Computed values

Compound  Symmetry  Case  Theory  Remark  Volume [Å³/atom]  experiment
ordered RbCl<sub>0.5</sub>Br<sub>0.5</sub>  P4mm, tetragonal  -  PET-MAD-S 1.6 (machine-learned potential)  -  33  -
Pb4SeTe3  R-3m  +3% uniaxial strain along [11-20]  rev-vdW-DF2  -  35  -
MgCd<sub>2</sub>CuS<sub>4</sub>  P3m1, trigonal  -  DFT-r2SCAN  -  23  -
BAl<sub>3</sub>P<sub>2</sub>As<sub>2</sub>  P3m1, trigonal  -  PET-OMAD-S (machine-learned potential)  -  19  -
CaBe2Ge2  P4/nmm  -  DFT-r2SCAN  -  16  volume 16.03 Å³/atom (diffraction)
PbCaRu<sub>2</sub>O<sub>6</sub>  I-42m, tetragonal  -  MACE-MPA-0 (machine-learned potential)  -  12  -
FeNi<sub>2</sub>  I4/mmm, tetragonal  -  DFT-PBEsol  -  11  -
Ba<sub>3</sub>C  P6<sub>3</sub>/mcm, hexagonal  (0001) biaxial strain, ε = -0.5%  RPBE  -  45  -
alpha-zirconium  P6<sub>3</sub>/mmc, hexagonal  -  TPSS  -  23  volume 23.28 Å³/atom (diffraction)
AlB2-type tantalum diboride  -  (0001) biaxial strain, ε = +0.75%  PET-OMat-S (machine-learned potential)  -  9  unstrained TaB2 (P6/mmm): volume 8.81 Å³/atom (diffraction)
Cr2AlO4  I41/amd  -  PET-OMat-S (machine-learned potential)  doubtful  10  -
Ba<sub>2</sub>SiN<sub>2</sub>Cl<sub>2</sub>  C2/m, monoclinic  at 2 GPa  DFT-r2SCAN  -  25  -
ordered HfGe<sub>0.5</sub>Sn<sub>0.5</sub>  R3m, rhombohedral  -  PET-OMat-S (machine-learned potential)  -  22  -
L12 Au3Ni  Pm-3m  -  DFT-PBE  -  16  -
Ti2CN  P3m1  -2.4% uniaxial strain along [0001]  GFN1-xTB (tight binding)  -  9  -
w-boron nitride  P6<sub>3</sub>mc, hexagonal  (0001) biaxial strain, ε = -2.4%  PET-OMAD-S (machine-learned potential)  -  6  unstrained BN (F-43m): volume 5.91 Å³/atom (diffraction)